As2ScZr [#123]; r²SCAN; L* 67; CIELAB a* -1; CIELAB b* -2; CIELAB chroma C* 2
BaMg5Cu2 [Immm]; r²SCAN; barium 5d density of states at the Fermi energy per eV per barium atom 1.58; copper 3d density of states at the Fermi energy per eV per copper atom 0.057
AgF6Tl2Zn [#139]; HSE06; calculated E_gap 2.12 eV
Sc2MnFe3 [P63/mmc]; r²SCAN; unscreened Drude plasma energy 1.82 eV; minimum principal-axis bare plasma energy ħω_p,min 1.49 eV; lowest plasmon frequency 14.94 eV; plasmonic figure of merit −ε′/ε″ at 633 nm 0.03; fraction of incident sunlight absorbed by an opaque specimen 41 %; light transmittance τ_v of a 10 nm layer 21 %
O11Sr4Zr4 [#6]; r²SCAN; compression modulus 140 GPa
Mn (manganese) [#213]; r²SCAN; compression modulus 69 GPa; vs observed: Mn (I-43m): bulk modulus 131 GPa (powder, X-ray diffraction in a diamond anvil cell to 42 GPa)
CaCoPZn [#129]; r²SCAN; molecular-field ordering temperature 148 K; paramagnetic Curie–Weiss temperature 148 K; spin wave (SW) bandwidth W_SW 227 meV
Ir3SrZn2 [#191]; r²SCAN; 5d-projected electron count per Ir site in the occupied bands 8.3; E_F-referenced center of mass of the occupied Ir 5d partial DOS -2.44 eV; 3d-projected electron count per Zn site in the occupied bands 9.9; E_F-referenced center of mass of the occupied Zn 3d partial DOS -7.33 eV